| Formula | Space group | System | measured | Functional | Result |
|---|---|---|---|---|---|
| Au–InP(110) junction with 1 ML of MgSe inserted at the interface | - | - | - | Our DFT code (r2SCAN) | n-type SBH 0.850 eV |
| GaAs with 50% GaSb, doped with 10^16.4 cm⁻³ Zn, grown at 550 °C with anion share 0.3 | - | - | - | VASP (PBEsol with hybrid band edges) | log10 p (cm^-3) 16.50; acceptor ionization energy 0.0165 eV; solid solubility as log10(atoms/cm³) 19.58; dopant supersaturation -0.992 eV |
| GaIn3As4 on AlGa3As2Sb2 (ε = +0.8%) with cation-first stacking | - | - | - | PBEsol | magnitude of the barrier strain 0.660 % |
| layered LiCoO2(10-17) surface | R-3m | spin-restricted | - | r2SCAN | surface energy σ 1.46 J/m2 |
| RaPtP(100) surface | P213 | - | - | r2SCAN | surface energy σ 0.66 J/m2 |
| NaHf4Os3Au2 | P4/mmm | - | - | r2SCAN | heat of formation -0.61 eV atom⁻¹ |
| ZrN (B1) with the N-richness parameter set to 0.4 | - | - | - | VASP (PBEsol) | area fraction of {100} facets 100 %; ⟨Φ⟩ 2.43 eV; work-function variation 0 meV; average surface stress 4.35 N/m |
| TiN (4 nm) with Sc at the Σ5(210) GBs | - | - | - | PBE | E_sol(Cu) 0.832 eV; migration barrier of copper 0.978 eV; grain boundary energy 1.63 J/m2 |
| BaAlBO4 | P63 | - | - | r2SCAN | heat of formation -3.08 eV atom⁻¹ |
| GdPtP | P-6m2 | - | - | r2SCAN | calculated electronic band gap 0.00 eV |
| CoRh3Ir2P3 | Imm2 | - | - | PBEsol | density ρ 11.58 g/cm^3; density of states at the Fermi level 0.33 per eV per atom |
| NeArAs4O6 | Cm | - | - | HSE06 | calculated Eg^dir 5.64 eV |
| CsBa2Au3 | Cmcm | - | - | PBE | magnetization M 0.00 μB per atom |
| NV⁻ in diamond with side Si and back Si at (−0.7, +2, +0.5)% strain | - | - | - | r2SCAN hyperfine tensor with core polarisation | a_iso(¹³C) at C1 179 MHz |
| 4H-SiC with aluminum doping of 10^18.3 cm⁻³ for a growth temperature of 1600 °C and an anion share of 1 | - | - | - | HSE06 defect energies in mass action | log10 p (cm^-3) 17.26; decimal logarithm of the compensation charge density in cm⁻³ 12.55; dopant supersaturation -0.826 eV |
| Li2AuSn | F-43m | - | volume 16.68 Å³/atom (diffraction) | r2SCAN | average volume per atom 17.0 Å³/atom |
| Sr2Sm8S9F10 | I4/mmm | - | - | r2SCAN | heat of formation -3.39 eV atom⁻¹ |
| cassiterite (SnO2) | - | (110) surface plane | SnO2 (P42/mnm): ionisation energy 7.9 eV (valence band maximum relative to vacuum) | r2SCAN | ionization energy 7.68 eV |
| Al2(CN2)3 | C2/m | - | - | the learned potential PET-MAD | MLIP energy of the lowest competing structure found relative to the crystal (both relaxed with the same MLIP) 80 meV atom⁻¹ |
| CuBS2 | Pna21 | - | CuBS2 (I-42d): band gap 3.61 eV (powder, UV-Vis diffuse reflectance) | r2SCAN | calculated electronic band gap 2.40 eV |
| Ni2Si | I4/mmm | - | Ni2Si (anti-PbCl2 type, low-temperature form, Pnma): formation enthalpy -132 kJ/mol (298 K) | PBE | heat of formation -0.43 eV atom⁻¹ |
| SmRh2Ge2 | I4/mmm | - | - | r2SCAN | heat of formation -0.97 eV atom⁻¹ |
| ThAuAl(11-21) surface | P-62m | - | - | r2SCAN+rVV10 | surface energy σ 1.41 J/m2 |
| BaMgSbH(11-20) surface | P3m1 | - | - | r2SCAN+rVV10 | surface energy σ 0.79 J/m2 |
| CaGe(210) surface | Pnma | - | - | r2SCAN | Ea(NH3(g) dissociative adsorption, r2SCAN) 0.18 eV; energy barrier for NH3 dissociation from the molecularly adsorbed state (r²SCAN) 1.07 eV; DFT-r2SCAN transition-state energy for bond cleavage in NH3 0.18 eV; adsorption energy of the undissociated NH3 molecule with the r²SCAN meta-GGA -0.89 eV; r2SCAN dissociative adsorption energy of NH3 (adjacent fragments) -0.76 eV |
| fourfold vacancy beside Ti and Sr in Y2O3 at Δμ(O) = −2 eV | - | - | - | HSE06 | first-electron thermal trap depth below the CBM 2.26 eV; U_eff 0.351 eV; binding energy Eb 1.52 eV |
| YBe2 | P6/mmm | - | - | r2SCAN | calculated electronic band gap 0.00 eV |
| Pr2SiO4(CN2) | P-1 | - | - | r2SCAN | average volume per atom 13.6 Å³/atom |
| Lu5Pt2Sn | I4/mcm | - | - | PBE | density ρ 11.79 g/cm^3; E_compound − E_competing phases 16 meV atom⁻¹; crystal binding energy relative to isolated atoms 5.28 eV atom⁻¹; density of states at the Fermi level 0.90 per eV per atom |
| MgZn7C4O16 | Pm | - | - | r2SCAN | magnetization M 0.00 μB per atom |
| PrNiSb | P63/mmc | - | - | r2SCAN | average volume per atom 23.1 Å³/atom |
| AlSb with 28% GaSb, doped with 10^19.35 cm⁻³ Zn, grown at 700 °C with anion share 0.7 and 10^−1 bar of hydrogen, annealed at 450 °C | - | - | - | Our DFT code (r2SCAN) | log10 p (cm^-3) 19.35; decimal logarithm of the compensation charge density in cm⁻³ 14.28; dopant supersaturation -0.627 eV |